## monoclinic Li2Ba2HfS5 [C2/m], (31-1) facet
r2SCAN results
γ_surf: 0.4 J/m^2

## rhombohedral Y6IrO12 [R-3]
r2SCAN results
theoretical density: 5.95 g/cm3
signed distance to the hull of all other phases (positive above): -24 meV atom⁻¹
energy of cohesion: 6.73 eV atom⁻¹

## CrSi2-type TaGe2
r2SCAN results
theoretical density: 11.26 g/cm3
signed distance to the hull of all other phases (positive above): 26 meV atom⁻¹
energy of cohesion: 5.44 eV atom⁻¹
DOS at EF: 0.39 per eV per atom
observed: density = 11.392 g/cm³ (CrSi2 type, X-ray density)

## ZnAlAsS [R3m], (11-20) surface
the study of adsorption in HSE06+D4 (starting from r2SCAN's structures) results
S adsorption energy (HSE06+D4): -0.20 eV

## half-Heusler ScNiBi, (110) facet
band alignment in G0W0 (on r2SCAN's bands) results
IP (G0W0): 4.07 eV
electron affinity χ at the G_0W_0 level: 3.55 eV
G0W0 hole injection barrier from GaAs at the lowest-energy surface: -1.66 eV
lower of the electron and hole barriers from GaAs (G0W0): -1.66 eV
G0W0 conduction band offset relative to GaAs for the most stable surface: 0.61 eV

## orthorhombic Cs2Hg3Se4 [Ibam]
r2SCAN+rVV10 results
magnetic moment: 0.0 μB per atom

## trigonal Hf6ON2 [P-31m], (11-21) facet
r2SCAN+rVV10 results
work function φ: 4.0 eV

## V6PdGe [Pm-3]
r2SCAN results
magnetic moment: 0.0 μB per atom

## orthorhombic MoO2 [Pnma]
r2SCAN+U results
formation energy per atom: -2.0 eV atom⁻¹
observed: MoO2 (P21/c): formation enthalpy = -2.0164 eV/atom (298 K, nonstoichiometric compound)

## monoclinic Ga24TiGe5O48 [P2/m]
r2SCANh results
cell volume per atom: 11 A^3/atom

## C15 SrIr2
r2SCAN results
incompressibility: 160 GPa
observed: bulk modulus = 148.7 GPa (cubic Laves phase C15 (MgCu2 type))

## orthorhombic BiSc4Se3 [Pmmm]
PBEsol results
incompressibility: 82 GPa

## trigonal CaZn2P2 [P-3m1]
r2SCAN results
clamped-ion permittivity ε∞ computed with the r2SCAN functional: 9.64

## hexagonal CoRh3Al10 [P63/mmc], (11-20) facet, non-spin-polarized
r2SCAN results
work function φ: 4.3 eV

## monoclinic Mn5Fe2 [C2/c], (110) facet
r2SCAN results
γ_surf: 1.9 J/m^2

## NaLuTe2 [R-3m], (10-14) surface
r2SCAN+rVV10 results
ionization energy: 5.0 eV